Calculated properties

[rev-vdW-DF2] WMoTe4 (P-3m1), Cl substituting for Te (site 1 of 4), 1 in 24: lattice parameter along the a axis = 3.525 Å, c = 28.07 Å, average bond length at the dopant site (3 nearest neighbors) = 2.495 Å, ΔV/V (per-atom volumes) = -0.929 %
[MACE-MPA-0+D3(BJ) (machine-learned potential)] Mo4S3Se4Te (P3m1), neutral vacant sulfur site (site 1 of 3), 48-atom supercell, elemental reference states: energy of formation = 3.3 eV
[SevenNet-l3i5 (machine-learned potential)] 2H-AlAgO2, nitrogen dopant on an oxygen site, 1 of 16 replaced: substitution energy = 4.8 eV
[HSEsol] Janus SnSSe, 2D sheet, number of layers: 5: theoretical bandgap energy = 0.9 eV [measured: SnSSe (alloy, P-3m1): band gap = 1.59 eV (nanostructure, diffuse reflectance)]
[DFT-PBEsol] CsI (Fm-3m): lattice parameter along the a axis = 7.645 Å, density = 3.862 g/cm³, mean nearest-neighbour (NN) spacing = 3.822 Å, average bond length from I to its 6 closest atoms = 3.822 Å [measured: a = 7.66 Å (β, rock-salt); CsI (CsCl type, Pm-3m): density = 4.51 g/cm³]
[DFT (LDA)] yttrium scandium nitride (Y2Sc3N5) (C2/m), neutral vacant nitrogen site (next to 2 Sc and 4 Y), 30-atom supercell: mean outward displacement of first-shell atoms from the defect site = 0.070 Å, maximum host-atom displacement = 0.119 Å
[DFT-r2SCAN] GaInNAs (R3m): heat of formation = 0.1 eV per atom
[DFT-PBE] marcasite-type CrSb2(001) surface, film thickness 4.7 Å: near-Fermi-level density of states (DOS, window half-width ≈ 0.2 eV) = 0.457 states/eV per atom, spin polarization ratio near the Fermi energy = 47.24 %, largest atomic spin magnetic moment = 3.904 μB